compound; symmetry; case; method; result; measured
rock-salt HfN; -; under 3 GPa; PBE; "average DOS within approximately ±0.2 eV of the Fermi level 0.309 states/eV per atom; Fermi velocity averaged over the Fermi surface 10.77 10⁵ m/s; direction-averaged ωp 9.181 eV; (ρλ)_avg over directions 6.592 10⁻¹⁶ Ω m²"; HfN (Fm-3m): plasma energy 8.01 eV (film, 295 K, Drude-Lorentz fit to published optical spectra)
TiN; -; -; SCAN; average DOS within approximately ±0.2 eV of the Fermi level 0.404 states/eV per atom; -
rhombohedral TiIn3O6; R3; uniaxially strained by +3.6% along [11-20]; PBEsol; "average DOS within approximately ±0.2 eV of the Fermi level 0.318 states/eV per atom; spin polarization around the Fermi energy 30.57 %; maximum atom-resolved spin moment 0.194 μ_B; strain energy 8.222 meV/atom; σ (uniaxial, tension positive) 6.070 GPa"; -
PtNi3Ge2Si2; Pm; -; PBE; average DOS within approximately ±0.2 eV of the Fermi level 0.335 states/eV per atom; -